Calculated properties

cubic Ni₃Sb (space group Pm3̄m) by HSEsol -> volume per atom 12.1 A^3/atom; vs lab value: Ni3Sb (Pmmn): volume = 13.02 Å³/atom (diffraction)
ScNbO4 (space group Cmc21), +2.4% biaxial strain in the (001) plane by PET-MAD-S 1.6 (machine-learned potential) -> strain energy 12.44 meV/atom, average of the two in-plane principal stresses (tension taken as positive) 6.231 GPa
cubic Hf₃MnO (space group Pm3̄m) by DFT-PBEsol -> formation energy -0.94 eV atom⁻¹
orthorhombic ordered AlP₀.₇₅Sb₀.₂₅ (space group Amm2), uniaxial [100] strain of -2.4% by DFT-PBEsol -> calculated bandgap 0.00 eV
HgGaSbTe (space group R3m) by DFT-PBEsol -> VRH shear modulus G 21.07 GPa, isotropic Young's modulus in the Voigt–Reuss–Hill (VRH) scheme 54.83 GPa, elastic stiffness constant C11 74.22 GPa, elastic stiffness constant C12 29.44 GPa, elastic stiffness constant C13 29.01 GPa, elastic stiffness constant C33 91.78 GPa
cadmium germanium phosphide chalcopyrite, under biaxial strain of -1% in the (110) plane by HISS (remark: without LO-TO splitting) -> highest phonon wavenumber at q = 0 (without LO–TO splitting) 419 cm-1
Al4AsSb3 (space group R3m) by TPSS -> electron effective mass 0.13 mₑ
cubic MoRu (space group Pm3̄m) by revTPSS -> formation energy 0.35 eV atom⁻¹
tetragonal ZrAgGa₂ (space group P4/mmm), under biaxial strain of -1.5% in the (001) plane by PET-OMAD-S (machine-learned potential) (remark: without LO-TO splitting) -> highest phonon wavenumber at q = 0 (without LO–TO splitting) 223 cm-1
tetragonal K₃In₂Br₅ (space group I4/mmm), shear strain of +2.25% between the [110] and [001] directions by DFT-r2SCAN -> strain energy 0.201 meV/atom, shear component of the stress tensor 0.080 GPa
Cu3As (space group P6322) by SG4 -> volume per atom 14.6 A^3/atom; vs lab value: Cu3As (P-3c1): volume = 13.48 Å³/atom (diffraction)
Mg2CdZnO4 (space group P-4m2) by PET-OMat-S (machine-learned potential) -> B0 111 GPa